1. HfZrSe4 in P2/c: rSCAN calculated E_gap 0.7 eV
2. IrPtSi2 in P21/m: SevenNet-l3i5 (machine-learned potential) bulk modulus B 178 GPa
3. Al4P3As in I-42m, Sn-for-As substitution, -0.5% (001) epitaxial strain, dopant fraction 1/4: r²SCAN (remark: doubtful) total spin moment m_s of the cell 0.333 Bohr magnetons, largest local magnetic moment (spin contribution) 0.133 Bohr magnetons
4. LiAgF4 in P21/c: GGA-PBEsol unit-cell parameter a 5.383 Å, unit-cell parameter b 7.402 Å, c 9.003 Å, ρ 3.940 g/cm^3, average distance from each atom to its closest neighbor 1.913 Å, lattice angle β of the conventional cell 116.3 deg
5. ZrNi5 in F-43m, neutral Ni vacancy defect (6-fold site), 24-atom supercell: GGA-PBE total spin moment m_s of the cell 3.72 Bohr magnetons, largest local magnetic moment (spin contribution) 0.344 Bohr magnetons
6. hexagonal LiI(10-10) slab, 7.9 Å slab: HSE06 calculated E_g^dir 5.445 eV; vs observed: LiI (P63mc): optical gap 6.12 eV (film, exciton spectrum)
7. LaMn2Ge2(101) slab in I4/mmm, 11.3 Å slab: GGA-PBE magnetization M 1.0 μ_B/atom
8. Al3InN4 in P-43m, neutral antisite Al on the In sublattice, 32-atom supercell: GGA-PBE average outward breathing displacement of the defect's nearest neighbours -0.198 Å, max. displacement of host atoms 0.198 Å
9. In6P5As in R3: GGA-PBE formation energy -0.2 eV atom⁻¹
10. Sc2Al5InO12 in R3: GGA-PBEsol average volume per atom 10 A^3/atom
11. o-HfO2(100) slab in Pca21, 10.4 Å slab: GGA-PBEsol E_surf 1.6 J/m2
12. TaTiZnSi in Fmmm: RPBE (remark: doubtful: it includes the strain energy of another functional's geometry) formation energy -0.2 eV atom⁻¹
13. B2 ScRh(110) slab in Pm-3m, 6.8 Å slab: HSE06 calculated E_gap 0.0 eV; vs observed: bulk ScRh (CsCl type, Pm-3m): band gap 0 eV (a metal, no gap)
14. wurtzite CdSe(10-10) slab in P63mc, 11.2 Å slab: r²SCAN E_vac − E_VBM 5.9 eV; vs observed: CdSe (P63mc): ionisation energy 6.65 eV
15. Cd2Hg3Se2Te3 in Cm, P substituting for Se (next to 3 Cd and 1 Hg), 1 in 6: r²SCAN unit-cell parameter a 15.03 Å, unit-cell parameter b 4.497 Å, c 11.05 Å, mean dopant–neighbour distance over the 4 closest atoms 2.497 Å, ΔV_atom/V_atom -1.302 %
16. rocksalt HfN, C-for-N substitution, 1 of 16 replaced: optB88-vdW (remark: doubtful: it includes the strain energy of another functional's geometry) substitutional energy 1.3 eV
17. PtNi2 in P21/m, (010) surface, 5.3 Å film: GGA-PBEsol E_surf 2.9 J/m2
18. Zn3Ti2Ge3 in C2/m, Li-for-Zn substitution (next to 6 Ge, 4 Ti and 2 Zn), 1 of 9 replaced: LDA average DOS within approximately ±0.4 eV of the Fermi level 0.453 states/eV per atom
19. FeCoPd2 in Pmmm: LDA average DOS within approximately ±0.2 eV of the Fermi level 1.129 states/eV per atom, Fermi velocity averaged over the Fermi surface 2.509 10⁵ m/s, DOS spin polarization near E_F -72.39 %, largest local magnetic moment (spin contribution) 2.914 Bohr magnetons
20. Ag, (0001) surface slab, around 14 angstroms thick, outermost silver swapped out for indium: vdW-DF-C09 vacuum work function 3.8 eV
21. rock-salt NbC in Fm-3m, neutral N interstitial, 32-atom cell: GGA-PBE average DOS within approximately ±0.4 eV of the Fermi level 0.335 states/eV per atom
22. TiMo6(110) slab in C2/m, 8.6 Å slab: GGA-PBE average DOS within approximately ±0.2 eV of the Fermi level 0.914 states/eV per atom
23. chalcopyrite BeSiAs2(110) slab in I-42d, 15.1 Å slab: MACE-MPA-0 (machine-learned potential) E_surf 0.8 J/m2
24. Si3GeSn2(100) slab in Imm2, 8.2-Å-thick slab passivated with hydrogen: PET-OMat-S (machine-learned potential) surface formation energy with respect to the bulk and H2 molecules 0.094 J/m2
25. B20 AlPt(001) slab, 4.9 Å slab: GGA-PBEsol vacuum work function 4.8 eV
26. Cs2SnI6(111) slab in Fm-3m, 20.0 Å slab: r²SCAN electron affinity χ 5.4 eV
27. Ru3Ag(110) slab in P4/mmm, 7.6 Å slab: GGA-PBEsol E_surf 2.5 J/m2
28. YTaBr3Cl5 in P1: SevenNet-l3i5+D3(BJ) (machine-learned potential) formation energy -1.7 eV atom⁻¹
29. Ta, (110) surface slab, around 14 Å in thickness: LDA vacuum work function 5.0 eV
30. PdTeSe(010) slab in C2/m, 7.9 Å slab: GGA-PBE average distance from each atom to its closest neighbor 2.538 Å, film thickness (nucleus to nucleus) 5.536 Å, minimum interatomic distance 2.455 Å
31. Ga3P3H2 in R3m: LDA direction-averaged hole mass m_h (harmonic mean) 0.298 m_e
32. InGaNAs in R3m, neutral In vacancy defect, 28-atom supercell: GGA-PBEsol max. displacement of host atoms 0.613 Å